{"formula": "MgHg₅S₂Te₄", "sg": "#156", "xc": "DFT-HSE06", "calculated band gap [eV]": 0.00}
{"formula": "La₂Ag₄Zn₃In", "sg": "#38", "xc": "DFT-HSE06", "calculated band gap [eV]": 0.00}
{"formula": "TiCrN", "sg": "P4/nmm", "xc": "DFT-r2SCAN", "crystal density [g/cm^3]": 6.132, "average nearest-neighbor distance ⟨dNN⟩ [Å]": 2.014, "a-axis lattice constant [Å]": 2.947, "length of lattice vector c [Å]": 7.102, "avg. 1NN shell distance (Cr site) [Å]": 1.977}
{"formula": "Ba₆Te₂S₃Se", "sg": "#5", "xc": "DFT-PBEsol", "formation energy [eV atom⁻¹]": -1.99}
{"formula": "Li₂HgSnSeTe₃", "sg": "#8", "case": "[010] axis strained by +2.4%, remaining dimensions unchanged", "xc": "DFT-PBEsol", "calculated band gap [eV]": 0.34}
{"formula": "SrO2", "sg": "P42/mnm", "xc": "BEEF-vdW", "atomic volume [Å³/atom]": 16.1, "experimental value": "SrO2 (I4/mmm): volume = 13.76 Å³/atom (diffraction)"}
{"formula": "K₃O₄F", "sg": "#139", "xc": "SevenNet-0 (machine-learned potential)", "formation energy [eV atom⁻¹]": -1.35}
{"formula": "K₂YO₆Cl", "sg": "#225", "xc": "vdW-DF-cx", "calculated direct band gap [eV]": 0.352}
{"formula": "fluorite CaF₂", "case": "uniaxially strained by +1.5% along [110]", "xc": "DFT-r2SCAN", "atomic volume [Å³/atom]": 13.5, "experimental value": "unstrained CaF2 (Fm-3m): volume = 13.59 Å³/atom (diffraction)"}
{"formula": "SrMgZn₂Si₂", "sg": "#164", "xc": "DFT-r2SCAN", "product of resistivity and electron mean free path along the c direction [10⁻¹⁶ Ω m²]": 110.1}
{"formula": "Sn₂C₉Si", "sg": "#156", "xc": "DFT-PBEsol", "atomic volume [Å³/atom]": 9.5}
{"formula": "Cu₃InFe₂S₆", "sg": "#5", "xc": "PET-OMat-S (machine-learned potential)", "remark": "not the ground state", "K0 [GPa]": 56}
{"formula": "SrMg2SnSi", "sg": "I4mm", "xc": "DFT-HSE06", "formation energy [eV atom⁻¹]": -0.39}
{"formula": "K₂LiYI₆", "sg": "#146", "xc": "DFT-r2SCAN", "lowest optical phonon frequency at Γ (imaginary shown as negative) [cm-1]": 26.48, "ε∞ (isotropic average)": 3.433, "n_avg (long-wavelength limit, mean over directions)": 1.853, "birefringence Δn (ne − no)": 0.008}
{"formula": "IrAg₃", "sg": "#221", "xc": "SevenNet-0 (machine-learned potential)", "atomic volume [Å³/atom]": 17.0}
{"formula": "LaLuO₃", "sg": "#187", "xc": "DFT (LDA)", "calculated band gap [eV]": 1.65, "experimental value": "LaLuO3 (perovskite, Pnma): optical gap = 5.6 eV"}